WC-type ZrTe / DFT (PBE) / E$_{form}$ -0.91 eV per atom
Li$_{5}$MoNAs$_{2}$ (P4/mmm) / DFT (PBEsol) / elastic stiffness c33 293.6 GPa / elastic stiffness c44 57.62 GPa / VRH Poisson's ratio 0.223 / polycrystalline P-wave velocity 6.032 km/s / polycrystalline shear wave velocity 3.602 km/s / Θ$_{D}$ (elastic) 502.5 K
zinc-blende GaN (F-43m) / HSE06@PBE / calculated minimum direct energy gap 2.737 eV; vs measured: band gap 3.3 eV (cubic)
LiCu$_{3}$ (I4/mmm) / DFT (PBE) / density of states within about 0.2 eV of the Fermi energy 0.310 states/eV per atom / avg. Fermi velocity v$_{F}$ 8.880 10⁵ m/s
InPS$_{4}$ (I$\bar{4}$), -0.75% (100) biaxial strain / DFT (r2SCAN) / cell volume per atom 24.7 Å³/atom; vs measured: unstrained InPS4 (I-4): volume 23.87 Å³/atom (diffraction)
RhCo3Pt (R3m), +1.6% biaxial strain in the (0001) plane, other dimensions held / DFT-LDA / magnetic moment 1.13 μ_B/atom
ScAlO$_{3}$ (R32) / SevenNet-0 (machine-learned potential) / cell volume per atom 10.3 Å³/atom; vs measured: ScAlO3 (Pnma): volume 9.30 Å³/atom (293 K, diffraction)
MgPb2TeO6 (I4/mmm) / DFT (PBEsol) / calculated band gap 1.93 eV